Calculated properties

| compound | space group | system | measured | theory | remark | result |
|---|---|---|---|---|---|---|
| CuCo2O3 | I4/mmm, no. 139 | - | - | SevenNet-0 (machine-learned potential) | not the ground state; doubtful: it relaxed to a cell whose proportions differ from the given one's by over 8% | shear modulus (Hill average) 30.53 GPa; Young's modulus (Hill average) 86.37 GPa; elastic constant C11 293.8 GPa; elastic constant C12 181.1 GPa; elastic constant C13 137.3 GPa; elastic constant C33 155.5 GPa |
| hexagonal diamond Si | P63/mmc | - | Si (Fd-3m): shear modulus 65.97 GPa (298 K, quasi-isotropic), Young's modulus 161 GPa (polycrystal), Poisson's ratio 0.28 (298 K); Si (cubic, Fd-3m): longitudinal speed of sound 9 km/s; Si (diamond, Fd-3m): Knoop hardness 1150 kgf/mm² (300 K) | PET-MAD-S 1.6 (machine-learned potential) | - | shear modulus (Hill average) 55.51 GPa; Young's modulus (Hill average) 137.4 GPa; energy relative to the diamond structure 15.99 meV/atom; Poisson's ratio (Hill average) 0.237; Vickers hardness (empirical estimate) 8.382 GPa; longitudinal speed of sound in a polycrystal 8.359 km/s |
| VWGe4 | Pmc21 | - | - | PET-OMat-S (machine-learned potential) | - | shear modulus (Hill average) 95.48 GPa; Young's modulus (Hill average) 234.6 GPa; Poisson's ratio (Hill average) 0.228; longitudinal speed of sound in a polycrystal 5.434 km/s; transverse speed of sound in a polycrystal 3.224 km/s; elastic Debye temperature 423.4 K |
| NaLi5P2 | P3m1 | - | - | DFT (LDA) | - | shear modulus (Hill average) 30.94 GPa; Young's modulus (Hill average) 73.77 GPa; elastic constant C11 94.83 GPa; elastic constant C12 21.61 GPa; elastic constant C13 12.95 GPa |
| ScGaAl2N4 | P3m1, no. 156 | - | - | PET-OMAD-S (machine-learned potential) | - | shear modulus (Hill average) 76.14 GPa; Young's modulus (Hill average) 199.5 GPa; elastic constant C11 297.4 GPa; elastic constant C12 121.6 GPa; elastic constant C13 112.3 GPa; elastic constant C33 289.9 GPa |
| ZrIr4Ga | F-43m, no. 216 | - | - | PET-OMat-S (machine-learned potential) | - | shear modulus (Hill average) 38.67 GPa; Young's modulus (Hill average) 109.6 GPa; elastic constant C11 260.9 GPa; elastic constant C12 199.1 GPa; elastic constant C44 44.92 GPa |
| InTe (indium(II) telluride) | R3m, no. 160 | - | - | DFT (LDA) | - | shear modulus (Hill average) 16.27 GPa; Young's modulus (Hill average) 41.60 GPa; elastic constant C11 61.39 GPa; elastic constant C12 21.59 GPa; elastic constant C13 18.69 GPa |
| ZnTe (zinc telluride) | F-43m, no. 216 | - | shear modulus 23.4 GPa, Young's modulus 61.1 GPa, C11 71.3 GPa (300 K), C12 40.78 GPa (cubic, single crystal, 298 K), C44 31.2 GPa (300 K) | DFT-PBE | - | shear modulus (Hill average) 22.21 GPa; Young's modulus (Hill average) 56.91 GPa; elastic constant C11 62.82 GPa; elastic constant C12 33.56 GPa; elastic constant C44 29.38 GPa |
| TiNiGe | F-43m, no. 216 | using the TiNiSn cell parameters | - | DFT-PBE | - | shear modulus (Hill average) 56.66 GPa; Young's modulus (Hill average) 133.4 GPa; elastic constant C11 128.3 GPa; elastic constant C12 39.25 GPa; elastic constant C44 66.60 GPa |
| Na6Se2O8FCl | Fm-3m | - | - | DFT-PBEsol | - | shear modulus (Hill average) 23.42 GPa; Young's modulus (Hill average) 58.77 GPa; elastic constant C11 67.08 GPa; elastic constant C12 26.28 GPa; elastic constant C44 25.69 GPa |
| GaP (gallium monophosphide) | P6_3mc, no. 186 | using the InP cell parameters | unstrained GaP (F-43m): shear modulus 55.3 GPa (isotropic average of measured elastic constants), Young's modulus 142 GPa | PET-OMat-S (machine-learned potential) | - | shear modulus (Hill average) 33.87 GPa; Young's modulus (Hill average) 62.44 GPa; elastic constant C11 64.51 GPa; elastic constant C12 -2.74 GPa; elastic constant C13 -7.77 GPa; elastic constant C33 69.56 GPa |
| Ta2W3MoN6 | P3m1, no. 156 | - | - | PET-OMat-S (machine-learned potential) | - | shear modulus (Hill average) 53.06 GPa; Young's modulus (Hill average) 149.2 GPa; elastic constant C11 298.4 GPa; elastic constant C12 193.8 GPa; elastic constant C13 252.9 GPa; elastic constant C33 538.2 GPa |
| AlNbO4 | I41/a | - | - | SevenNet-l3i5 (machine-learned potential) | - | shear modulus (Hill average) 39.31 GPa; Young's modulus (Hill average) 111.0 GPa; elastic constant C11 417.6 GPa; elastic constant C12 172.9 GPa; elastic constant C13 136.5 GPa; elastic constant C33 243.1 GPa |
| Zr10AlSi6Sn | P-31m | - | - | SevenNet-l3i5 (machine-learned potential) | - | shear modulus (Hill average) 43.83 GPa; Young's modulus (Hill average) 117.4 GPa; elastic constant C11 185.8 GPa; elastic constant C12 110.5 GPa; elastic constant C13 73.61 GPa; elastic constant C33 212.7 GPa |
| FePtNi2 | Pmm2, no. 25 | - | - | MACE-MPA-0 (machine-learned potential) | - | shear modulus (Hill average) 96.10 GPa; Young's modulus (Hill average) 250.6 GPa; Poisson's ratio (Hill average) 0.304; longitudinal speed of sound in a polycrystal 5.284 km/s; transverse speed of sound in a polycrystal 2.806 km/s; elastic Debye temperature 402.0 K |
| Sc2InN3 | Immm, no. 71 | - | - | PET-MAD-S 1.6 (machine-learned potential) | - | shear modulus (Hill average) 127.4 GPa; Young's modulus (Hill average) 313.8 GPa; Poisson's ratio (Hill average) 0.231; longitudinal speed of sound in a polycrystal 7.924 km/s; transverse speed of sound in a polycrystal 4.686 km/s; elastic Debye temperature 679.5 K |
| Ga2AlPAs2 | C2, no. 5 | - | - | GFN1-xTB (tight binding) | - | shear modulus (Hill average) 32.01 GPa; Young's modulus (Hill average) 81.72 GPa |
| zinc-blende GaAs | F-43m | - | shear modulus 46.6 GPa, Young's modulus 116 GPa | GFN1-xTB (tight binding) | - | shear modulus (Hill average) 29.81 GPa; Young's modulus (Hill average) 75.88 GPa; energy relative to the wurtzite structure -4.44 meV/atom |
| Sr2WReO6 | Fm-3m, no. 225 | - | - | MACE-MPA-0 (machine-learned potential) | - | shear modulus (Hill average) 55.44 GPa; Young's modulus (Hill average) 148.1 GPa; elastic constant C11 258.0 GPa; elastic constant C12 96.28 GPa; elastic constant C44 42.88 GPa; Poisson's ratio (Hill average) 0.336 |
| Ga12P6As3BiSb2 | P1 | - | - | PET-OMat-S+D3(BJ) (machine-learned potential) | - | shear modulus (Hill average) 36.61 GPa; Young's modulus (Hill average) 92.45 GPa; Poisson's ratio (Hill average) 0.263; longitudinal speed of sound in a polycrystal 4.729 km/s; transverse speed of sound in a polycrystal 2.682 km/s; elastic Debye temperature 311.7 K |
| CoCuAl | P3m1, no. 156 | - | - | SevenNet-0 (machine-learned potential) | - | shear modulus (Hill average) 53.92 GPa; Young's modulus (Hill average) 144.2 GPa; elastic constant C11 226.1 GPa; elastic constant C12 113.8 GPa; elastic constant C13 92.05 GPa; elastic constant C33 280.4 GPa |
| Cd4SSe2Te | Pmm2, no. 25 | - | - | Stillinger-Weber (force field) | - | shear modulus (Hill average) 28.55 GPa; Young's modulus (Hill average) 72.20 GPa |
| HgZnS2 | P63mc | - | - | PET-MAD-S 1.6 (machine-learned potential) | - | shear modulus (Hill average) 20.14 GPa; Young's modulus (Hill average) 54.58 GPa; elastic constant C11 85.17 GPa; elastic constant C12 48.93 GPa; elastic constant C13 46.46 GPa; elastic constant C33 115.2 GPa |
| Ta5TiC6 | C2/m, no. 12 | - | Ta5TiC6 (alloy, Fm-3m): Young's modulus 544 GPa | SevenNet-0 (machine-learned potential) | - | shear modulus (Hill average) 128.3 GPa; Young's modulus (Hill average) 336.7 GPa |
| HgMgSeTe | R3m, no. 160 | - | - | MACE-MPA-0 (machine-learned potential) | - | shear modulus (Hill average) 13.75 GPa; Young's modulus (Hill average) 36.71 GPa; elastic constant C11 61.63 GPa; elastic constant C12 28.23 GPa; elastic constant C13 23.06 GPa; elastic constant C33 62.96 GPa |
| Sn2Ge5Se7 | C2/m | - | - | SevenNet-l3i5 (machine-learned potential) | - | shear modulus (Hill average) 28.73 GPa; Young's modulus (Hill average) 73.12 GPa |
| PtCoPd | Imm2 | - | - | EAM (force field) | - | shear modulus (Hill average) 70.85 GPa; Young's modulus (Hill average) 194.4 GPa; Poisson's ratio (Hill average) 0.372; longitudinal speed of sound in a polycrystal 4.859 km/s; transverse speed of sound in a polycrystal 2.193 km/s; elastic Debye temperature 308.9 K |
| Sn3N4 (tritin tetranitride) | I-43d, no. 220 | - | Sn3N4 (γ, spinel, Fd-3m): shear modulus 64 GPa (nanoindentation) | MACE-MPA-0 (machine-learned potential) | - | shear modulus (Hill average) 39.65 GPa; Young's modulus (Hill average) 106.3 GPa; elastic constant C11 136.1 GPa; elastic constant C12 98.96 GPa; elastic constant C44 65.49 GPa |
| Ag2TaNbO6 | R3, no. 146 | - | - | SevenNet-0 (machine-learned potential) | - | shear modulus (Hill average) 19.24 GPa; Young's modulus (Hill average) 54.88 GPa; elastic constant C11 176.3 GPa; elastic constant C12 112.7 GPa; elastic constant C13 91.06 GPa; elastic constant C33 174.8 GPa |
| TiSi3O8 | P2/m, no. 10 | - | - | MACE-MPA-0+D3(BJ) (machine-learned potential) | - | shear modulus (Hill average) 185.0 GPa; Young's modulus (Hill average) 452.9 GPa; Poisson's ratio (Hill average) 0.224; longitudinal speed of sound in a polycrystal 11.09 km/s; transverse speed of sound in a polycrystal 6.614 km/s; elastic Debye temperature 1068 K |
| In3AlP3Sb | Amm2, no. 38 | - | - | DFT (LDA) | - | shear modulus (Hill average) 32.85 GPa; Young's modulus (Hill average) 84.61 GPa; Poisson's ratio (Hill average) 0.288; Vickers hardness (empirical estimate) 4.960 GPa; longitudinal speed of sound in a polycrystal 4.818 km/s |
| MnFePt6 | P4/mmm | - | - | PET-OMat-S (machine-learned potential) | - | shear modulus (Hill average) 77.16 GPa; Young's modulus (Hill average) 204.6 GPa; elastic constant C11 318.7 GPa; elastic constant C12 109.7 GPa; elastic constant C13 160.8 GPa; elastic constant C33 262.7 GPa |